Computed values

PBE run on K2O6TaV [Fm-3m] finished: volume = 12.1 Å^3/atom
GFN1-xTB (tight binding) run on SnGe7Si2 [R3m], +2.25% biaxial strain in the (0001) plane finished: calculated band-gap energy = 0.00 eV
PBE0@PBE run on O2SnZn [P4mm] finished: calculated band-gap energy = 2.89 eV
SevenNet-l3i5+D3(BJ) (machine-learned potential) run on Al5GaN6 [R3] finished: volume = 10.6 Å^3/atom
LDA run on PtSiCSn [P3m1] finished: electronic DOS in a window of about ±0.2 eV centered on the Fermi energy = 0.424 states/eV per atom
HSE06@PBE run on In3GaO6 [R3], -1.2% uniaxial strain along [0001] finished: calculated band-gap energy = 2.70 eV
PBE run on CuMg3O4 [C2/m] finished: ΔHf = -2.12 eV atom⁻¹
MACE-MPA-0 (machine-learned potential) run on Ca2InO6Ta [P4/mmm] finished: ΔHf = -2.65 eV atom⁻¹
PET-OMAD-S (machine-learned potential) run on NbC (columbium carbide) [Fm-3m], lattice parameters set to HfC values finished: shear modulus (VRH average) = 104.7 GPa, polycrystalline Young's modulus (Hill) = 265.6 GPa, elastic tensor component C11 = 343.1 GPa, elastic tensor component C12 = 115.1 GPa, elastic tensor component C44 = 98.93 GPa, Hill-averaged Poisson ratio = 0.268; vs lab value: unstrained NbC (Fm-3m): shear modulus 167 GPa (average shear modulus), Young's modulus 429 GPa (polycrystal, 300 K, nanoindentation); unstrained NbC (cubic, Fm-3m): Poisson's ratio 0.22 (293 K); unstrained NbC (rock salt, Fm-3m): C11 620 GPa (single crystal), C12 200 GPa (single crystal), C44 150 GPa (single crystal)
PBE run on VN (vanadium(III) nitride) [Fm-3m] finished: total DOS at the Fermi energy = 0.838 states/eV per atom, average vF = 4.644 10⁵ m/s
PET-OMat-S (machine-learned potential) run on Mn5Sn2Ti [Amm2], (100) biaxial strain, ε = -1.5% finished: volume = 14.2 Å^3/atom
PBE run on LaLuAl2O6 [Pmma], Pmma order with 67% unlike pairs finished: ΔHf = -3.25 eV atom⁻¹
r2SCAN run on AlAs3GaIn2P [Cm] finished: reciprocal of the direction-averaged inverse hole effective mass = 0.159 mₑ
PBEsol run on Ba2O6SnTi [P4/mmm], (100) biaxial strain, ε = -0.8% finished: strain energy Es = 1.993 meV per atom, average in-plane normal stress (+ tensile, − compressive) = -2.788 GPa
PBE0 run on Al5P2As3 [R3m] finished: calculated band-gap energy = 2.76 eV
rigid-ion Morse (force field) run on ZrTiO4 (zirconium titanate) [Pmma] finished: volume = 13.0 Å^3/atom